{"formula": "V5B2Pb", "sg": "I4/mcm", "xc": "PET-OMAD-S (machine-learned potential)", "E_f [eV per atom]": -0.3}
{"formula": "YScTa2O8", "sg": "P2", "xc": "DFT (PBE)", "remark": "doubtful: it includes the strain energy of another functional's geometry", "E_f [eV per atom]": -3.3}
{"formula": "Bi2O2Se", "sg": "I4/mmm", "xc": "DFT (LDA)", "remark": "doubtful: it includes the strain energy of another functional's geometry", "E_f [eV per atom]": -1.2, "experiment": "formation enthalpy -438 kJ/mol (give or take 0.035, at 298 K, from decomposition pressures)"}
{"formula": "LuPtSn", "sg": "P-62m", "xc": "DFT (r2SCAN)", "E_f [eV per atom]": -1.1}
{"formula": "L12 CuNi3", "xc": "DFT (PBEsol)", "E_f [eV per atom]": 0.0}
{"formula": "TaNbWSe5S", "sg": "Cm", "xc": "r2SCAN+D3(BJ)-ATM", "remark": "doubtful: it includes the strain energy of another functional's geometry", "E_f [eV per atom]": -0.9}
{"formula": "CaBe2CS", "sg": "P3m1", "xc": "DFT (PBEsol)", "remark": "doubtful: it includes the strain energy of another functional's geometry", "E_f [eV per atom]": -0.6}
{"formula": "Ga2AlInO6", "sg": "R3", "xc": "MACE-MPA-0 (machine-learned potential)", "E_f [eV per atom]": -2.2}
{"formula": "Co3Ni2Si10", "sg": "C2/m", "xc": "DFT (PBE)", "E_f [eV per atom]": -0.5}
{"formula": "Na7W", "sg": "Pm-3", "xc": "DFT (PBE)", "E_f [eV per atom]": 0.8}
{"formula": "K3B2Ta3O12", "sg": "P-62m", "xc": "DFT (PBE)", "remark": "doubtful: it includes the strain energy of another functional's geometry", "E_f [eV per atom]": -2.6}
{"formula": "MgZnF4", "sg": "P-421m", "xc": "DFT (PBE)", "E_f [eV per atom]": -2.9}
{"formula": "GaAlAsP", "sg": "Pm", "xc": "DFT (PBE)", "remark": "doubtful: it includes the strain energy of another functional's geometry", "E_f [eV per atom]": -0.5}
{"formula": "FeOCl-type TiNI", "case": "2D slab, 1 ML", "xc": "DFT (LDA)", "remark": "doubtful: it includes the strain energy of another functional's geometry", "E_f [eV per atom]": -1.5}
{"formula": "Zr3MoC4", "sg": "R-3m", "xc": "PET-OMat-S (machine-learned potential)", "E_f [eV per atom]": -0.7}
{"formula": "orthorhombic NiGe", "sg": "Pnma", "xc": "DFT (PBEsol)", "remark": "doubtful: it includes the strain energy of another functional's geometry", "E_f [eV per atom]": -0.4}
{"formula": "Fe2CoNi", "sg": "Pmma", "xc": "MACE-MPA-0 (machine-learned potential)", "E_f [eV per atom]": 0.0}
{"formula": "HfTiS2Se2", "sg": "Pm", "xc": "PBE+D3(BJ)", "E_f [eV per atom]": -1.4}
{"formula": "AuCu3-type YIn3", "xc": "PET-OMAD-S (machine-learned potential)", "E_f [eV per atom]": -0.5}
{"formula": "GeSb2SeTe3", "sg": "R3m", "xc": "rev-vdW-DF2", "E_f [eV per atom]": -0.1}
{"formula": "Mo2Re2SeS7", "case": "2D slab", "xc": "DFT (PBEsol)", "E_f [eV per atom]": -0.6}
{"formula": "TiCrSb2", "sg": "P-3m1", "xc": "DFT (LDA)", "remark": "doubtful: it includes the strain energy of another functional's geometry", "E_f [eV per atom]": -0.1}
{"formula": "CsCl-type LuAu", "xc": "AM05", "remark": "doubtful: it includes the strain energy of another functional's geometry", "E_f [eV per atom]": -0.9}
{"formula": "TaNb2Si9C12", "sg": "P31m", "xc": "DFT (PBE)", "E_f [eV per atom]": 0.0}
{"formula": "Ag2BiNbO6", "sg": "R3", "xc": "DFT (r2SCAN)", "remark": "doubtful: it includes the strain energy of another functional's geometry", "E_f [eV per atom]": -1.3}
{"formula": "PtSSe", "sg": "P21/m", "xc": "DFT (LDA)", "E_f [eV per atom]": -0.5}
{"formula": "Li3Ag", "sg": "Fm-3m", "xc": "AM05", "E_f [eV per atom]": -0.1}
{"formula": "BaPb2Zn3O6", "sg": "C2", "xc": "DFT (PBEsol)", "E_f [eV per atom]": -1.6}
{"formula": "SiGe", "sg": "Pnma", "xc": "rev-vdW-DF2", "remark": "doubtful: it includes the strain energy of another functional's geometry", "E_f [eV per atom]": 0.0}
{"formula": "Ga2AlAs3", "sg": "Pm", "xc": "DFT (r2SCAN)", "E_f [eV per atom]": -0.5}
{"formula": "Hf2CoNi3Si4", "sg": "Cm", "xc": "PET-OMat-S (machine-learned potential)", "E_f [eV per atom]": -0.7}
{"formula": "IrCoGeSi", "sg": "P21", "xc": "DFT (LDA)", "remark": "doubtful: it includes the strain energy of another functional's geometry", "E_f [eV per atom]": -0.4}